Calculated properties

| compound | space group | case | observed | theory | remark | result |
|---|---|---|---|---|---|---|
| RbAgSi2 | P4/mmm | - | - | SevenNet-0 (machine-learned potential) | doubtful: it relaxed to a cell whose proportions differ from the given one's by over 8% | V/N 39.8 Å^3/atom |
| Ti6Al2As | P-62m | - | - | DFT-PBEsol | - | elastic stiffness c33 153.6 GPa; elastic stiffness c44 86.52 GPa; VRH Poisson's ratio 0.289; polycrystalline longitudinal elastic wave velocity v_l 6.728 km s⁻¹; transverse acoustic velocity v_T in polycrystalline form 3.667 km s⁻¹; θ_D from elastic constants 480.6 K |
| NbMoN | P4/nmm | biaxially strained by -2% in the (001) plane | - | DFT-r2SCAN | - | out-of-plane strain normal to (001) 1.405 % |
| LaSF | P-6m2 | - | LaSF (P4/nmm): volume = 18.96 Å³/atom (diffraction) | DFT-r2SCAN | - | V/N 19.8 Å^3/atom |